{"formula": "CrUO4", "sg": "Pbcn", "xc": "r²SCAN+U", "calculated bandgap [eV]": 1.94}
{"formula": "Mg3Au2Zn", "sg": "Cmmm", "case": "(111) surface", "xc": "r2SCAN", "surface formation energy [J m-2]": 0.98}
{"formula": "strontium diselenite (SrSe2O5)", "sg": "P-1", "case": "(101) surface plane", "xc": "r2SCAN", "surface formation energy [J m-2]": 0.35}
{"formula": "SrZnAsF", "sg": "P4/nmm", "case": "(103) surface plane", "xc": "r2SCAN", "surface formation energy [J m-2]": 0.71}
{"formula": "Sr3Cu4Zn4", "sg": "Immm", "xc": "r²SCAN+rVV10", "Wulff-shape surface energy Σγ_hkl A_hkl/ΣA_hkl [J m-2]": 0.90, "percentage of total facet area from the dominant form in the equilibrium morphology [%]": 31, "equilibrium crystal shape (ECS) flatness": 1.022, "Wulff shape elongation": 1.08, "sphericity of the equilibrium crystal shape": 0.96, "energy of formation of a 5 nm nanocrystal [eV/atom]": 0.053}
{"formula": "Sc5TiN6", "sg": "C2/m", "case": "H interstitial defect (H_i)", "xc": "revTPSS", "Eb of one added H atom [eV]": -1.66, "relaxation volume of one H interstitial [Å3]": 3.7, "difference in total cell magnetic moment (with minus without one interstitial H atom) [Bohr magnetons]": 0.00}
{"formula": "Ca3Pd4Bi8", "sg": "Pbam", "case": "Ag interstitial defect (Ag_i)", "xc": "r²SCAN+rVV10", "Eb of one added Ag atom [eV]": -1.01, "relaxation volume of one Ag interstitial [Å3]": 21.2, "difference in total cell magnetic moment (with minus without one interstitial Ag atom) [Bohr magnetons]": 0.00}
{"formula": "CdAlBiTe", "sg": "Pmn21", "xc": "r2SCAN", "bulk modulus K [GPa]": 42}
{"formula": "Pr2(CN2)NBr", "sg": "Cmmm", "xc": "HSE06", "remark": "4f levels left out", "calculated bandgap [eV]": 2.44}
{"formula": "CrB-type YCo", "xc": "r2SCAN", "formation energy per atom [eV/atom]": -0.10}
{"formula": "Zr35Ti36OsAl36", "sg": "R-3m", "case": "no spin", "xc": "r2SCAN", "calculated density [g/cc]": 5.08, "cohesive energy Ec [eV/atom]": 5.04, "N(EF) [per eV per atom]": 0.891}
{"formula": "hexagonal niobium disilicide", "xc": "r2SCAN", "bulk modulus K [GPa]": 184, "experiment": "bulk modulus = 191.5 GPa (single crystal, resonant ultrasound spectroscopy)"}
{"formula": "Ti3Ta2C4", "sg": "C2/m", "case": "(001) surface plane", "xc": "r2SCAN", "electron work function [eV]": 3.76}
{"formula": "CaFeF5", "sg": "P21/c", "xc": "r²SCAN+U", "total magnetic moment per atom [μB/atom]": 0.00}
{"formula": "γ-GaSe", "sg": "R3m", "xc": "HSE06", "calculated direct band gap [eV]": 1.60, "experiment": "band gap = 2.0 eV"}
{"formula": "Rb2SiP2", "sg": "Ibam", "xc": "HSE06", "calculated bandgap [eV]": 1.94}
{"formula": "manganese antimonate (MnSb2O6)", "sg": "P-31m", "xc": "r²SCAN+U", "O vacancy formation energy E_vac at the surface [eV]": 3.13}
{"formula": "MgTi35", "sg": "P-6m2", "case": "single magnesium impurity atom", "xc": "r2SCAN", "impurity solution enthalpy [eV]": 0.54, "dissolution energy per dopant atom at saturation [eV]": 0.54, "ΔV per solute atom [Å3]": 2.6, "dopant–vacancy binding energy [eV]": 0.18}
{"formula": "Nb3As", "sg": "Pm-3n", "xc": "r2SCAN", "calculated density [g/cc]": 8.73, "decomposition energy ΔEd (compound minus competing phases) [meV atom⁻¹]": 78, "cohesive energy Ec [eV/atom]": 5.97, "N(EF) [per eV per atom]": 0.36}
{"formula": "CdGaSbS", "sg": "R3m", "case": "(11-20) surface plane", "xc": "HSE06, as a correction to r²SCAN+rVV10", "HSE06 ionisation potential (IP) [eV]": 5.03, "EA (HSE06) [eV]": 4.12}
{"formula": "Hf3Sb", "sg": "I-4", "case": "(110) surface", "xc": "r2SCAN", "remark": "on (110), next to Hf", "r2SCAN activation energy for dissociation of adsorbed NH3 [eV]": 0.43, "final-state energy for NH3 dissociation onto adjacent sites (r2SCAN) [eV]": -3.28, "energy of the NH3 dissociation transition state with the r2SCAN functional [eV]": -0.683}
{"formula": "Sr4CdO5", "sg": "I4/m", "xc": "G0W0 from r²SCAN", "calculated smallest vertical QP gap minus fundamental QP gap (G₀W₀ without e–h interaction) [eV]": 0.23}
{"formula": "BiScO4", "sg": "P2/c", "case": "(100) surface plane", "xc": "r2SCAN", "remark": "about 1.4 eV more on a face of like energy", "electron affinity Eea calculated with a semilocal XC functional [eV]": 4.06, "ionization energy (IE) calculated with a semilocal XC functional [eV]": 5.62}
{"formula": "Ge2SiSe6", "sg": "I-42d", "xc": "HSE06", "calculated bandgap [eV]": 2.54}
{"formula": "La7Co2In3", "sg": "Cmmm", "xc": "r2SCAN", "cell volume per atom [Å^3/atom]": 29.9}
{"formula": "SrCu2Sn2", "sg": "C2/m", "xc": "r²SCAN+rVV10", "bulk modulus K [GPa]": 65}
{"formula": "Ba2SrTeO6", "sg": "R-3", "xc": "r²SCAN+rVV10", "formation energy per atom [eV/atom]": -2.64}
{"formula": "cadmium silicon phosphide chalcopyrite", "xc": "the study of doping limits (r²SCAN, against HSE06's band edges)", "n-type Fermi-level pinning position below the conduction band edge [eV]": -0.09, "p-type pinning level E_pin − E_VBM [eV]": -0.07}
{"formula": "tin ditelluride (SnTe2)", "sg": "I4/mcm", "case": "(201) surface plane", "xc": "r²SCAN+rVV10", "surface formation energy [J m-2]": 0.31}
{"formula": "CsNbN2", "sg": "Fd-3m", "case": "(110) surface plane", "xc": "r²SCAN+rVV10", "surface formation energy [J m-2]": 1.46}
{"formula": "La4N3", "sg": "R-3m", "xc": "r²SCAN+rVV10", "formation energy per atom [eV/atom]": -1.39}
{"formula": "Y6Fe2In", "sg": "Immm", "case": "(100) surface plane", "xc": "r2SCAN", "remark": "on (100), next to In and Y", "final-state energy for H2 dissociation onto adjacent sites (r2SCAN) [eV]": -1.19}